Computed values

## L12 Au₃Cu (111) surface, 9.2 Å slab
DFT (PBEsol) results
surface energy: 1.09 J/m²

## Al₃GaIn₂N₆ (Cm, monoclinic), neutral Ga-on-Al antisite (Ga_Al) (site 3 of 3), 36 atoms per supercell
HSE06@PBE results
computed widest gap near the Fermi level: 2.575 eV
computed gap between filled and empty levels: 2.575 eV

## Bi₂Ca₂OSr₂ (100) surface (Imm2, orthorhombic), 4.8 Å slab
DFT (PBEsol) results
ionization energy: 2.64 eV

## AsNi₆P₂ (P6̄, hexagonal)
DFT (PBEsol) results
density of states within about 0.4 eV of the Fermi level: 0.551 states/eV per atom
energy of mixing from Ni2P and Ni2As in the P-62m structure: -18.51 meV/atom

## Cu₃Ni₂ (Immm, orthorhombic)
MACE-MPA-0 (machine-learned potential) results
volume: 11.5 Å³ per atom

## GaInS₃ (010) surface (Cm, monoclinic), 7.6 Å slab
DFT (PBE) results
surface energy: 0.14 J/m²

## Bi₂MgTiZr₂ (100) surface (Immm, orthorhombic), 4.2 Å slab
DFT (PBEsol) results
density of states within about 0.2 eV of the Fermi level: 1.192 states/eV per atom

## HfO₄V (P2₁, monoclinic)
r2SCAN+D3(BJ)-ATM results
largest spin moment on one atom: 0.830 μB

## IrO₂ (P4₂/mnm, tetragonal), with +0.75% equibiaxial strain applied parallel to (001)
DFT (PBEsol) results
lattice constant a: 4.518 Å
lattice constant c: 3.149 Å
expt.: unstrained IrO2 (rutile, P42/mnm): a = 4.49, c = 3.14 Å

## LiTaO3 (R-3c)
DFT (PBE) results
volume: 10.8 Å³ per atom
expt.: LiTaO3 (R3c): volume 10.56 Å³/atom (diffraction)

## Cu₅Ni (P2/m, monoclinic)
DFT (PBE) results
lattice constant a: 4.400 Å
lattice constant b: 2.565 Å
lattice constant c: 6.248 Å
density: 8.864 g/cm³
mean distance to the nearest neighbour: 2.533 Å
β of the conventional cell: 90.68 °

## GeSiTaTi (Pmm2, orthorhombic), Al substitutional on Ge (Al_Ge), dopant: Al, 25%
DFT (PBE) results
lattice constant a: 2.950 Å
lattice constant b: 4.259 Å
lattice constant c: 5.121 Å
mean distance from the doped site to its 12 nearest neighbours: 2.829 Å
change in volume per atom: -0.044 %

## GeSn3Si2N8 (Pm)
r2SCAN meta-GGA results
remark: doubtful: it includes the strain energy of another functional's geometry
formation energy: -0.25 eV per atom

## Na2Ba6BiSbO12 (R-3)
DFT (PBEsol) results
electron effective mass: 0.69 electron masses

## BiSeTeTl (112̄0) surface (R3m, rhombohedral), 6.5 Å slab
DFT-LDA results
surface energy: 0.56 J/m²

## Cd₆S₅Se (P3m1, trigonal), In substitutional on Cd (In_Cd) (site 3 of 6), 1 out of 18
DFT (PBE) results
lattice constant a: 4.241 Å
lattice constant c: 20.80 Å
mean distance from the doped site to its 4 nearest neighbours: 2.623 Å
change in volume per atom: 1.083 %